Calculated properties

[LDA (VWN)] silver bismuth antimonide (Ag6BiSb) in Pmm2: calculated band gap = 0.00 eV
[ωB97X] beta-HgS: calculated band gap = 4.47 eV; vs measured: HgS (F-43m): optical gap 0.54 eV (film, absorption edge from transmission and reflection)
[SCAN+rVV10] Na2BaSrAs2 in P-4m2: calculated band gap = 1.25 eV
[r2SCAN+rVV10] Mg5CdPt4Au2 intermetallic in I4/mmm, at 15 GPa: calculated band gap = 0.00 eV
[PBEsol] zirconium nickel oxide (Zr3NiO) in Cmcm, +0.75% biaxial strain in the (010) plane: calculated band gap = 0.00 eV
[LMBJ] hafnium lead oxide (HfPbO4) in P-42_1m: calculated band gap = 2.47 eV
[r2SCAN] GaIn4As3Bi2 in R3m, on the lattice of GaIn4As3Sb2: calculated band gap = 0.00 eV
[PBEsol+DMFT] ScSbNi2O6 in R3 (remark: not the ground state): calculated band gap = 4.04 eV
[r2SCAN] NaCaLaBr6 in P3: calculated band gap = 3.63 eV
[B3LYP+SOC] Cs2KNaOI2 in Immm, +2.4% biaxial strain in the (001) plane, other dimensions held: calculated band gap = 3.03 eV
[HSE06] LaPbSbO6 in P312, +1% biaxial strain in the (11-20) plane: calculated band gap = 3.68 eV
[optPBE-vdW] MgAgIn intermetallic in F-43m: calculated band gap = 0.00 eV
[HSE06] Al2CS in P-4m2: calculated band gap = 1.20 eV
[r2SCAN] cesium lithium sulfide (CsLiS2) in Imm2 (remark: doubtful: it relaxed to a cell whose proportions differ from the given one's by over 8%): calculated band gap = 2.08 eV
[GW (G0W0 from r2SCAN)] magnesium vanadium bromide (MgVBr4) in P2/m: calculated band gap = 4.04 eV
[Hartree-Fock] copper zinc gallium telluride (CuZn2GaTe4) in I-42m, +1.6% biaxial strain in the (100) plane, other dimensions held: calculated band gap = 7.25 eV
[mBJ] MgBeZnTe3 in Imm2: calculated band gap = 2.85 eV
[r2SCAN] Y3Co2Ga intermetallic in P4/mmm, -2.25% biaxial strain in the (001) plane: calculated band gap = 0.00 eV
[DD-RSH-CAM] Zr2CN4 in P-3m1: calculated band gap = 3.40 eV
[PBEsol] lithium calcium arsenide (Li4CaAs2) in R-3m: calculated band gap = 0.85 eV
[r2SCAN+rVV10] γ-GaSe: calculated band gap = 1.39 eV; vs measured: band gap 2.0 eV
[r2SCAN] Sr4Sb2O in I4mm, -2% uniaxial strain along [001]: calculated band gap = 1.31 eV
[HSE06] rubidium rhodium selenide (RbRhSe2) in R-3m: calculated band gap = 1.81 eV
[PBEsol+U] Hg4MgSe4Te in Imm2: calculated band gap = 0.00 eV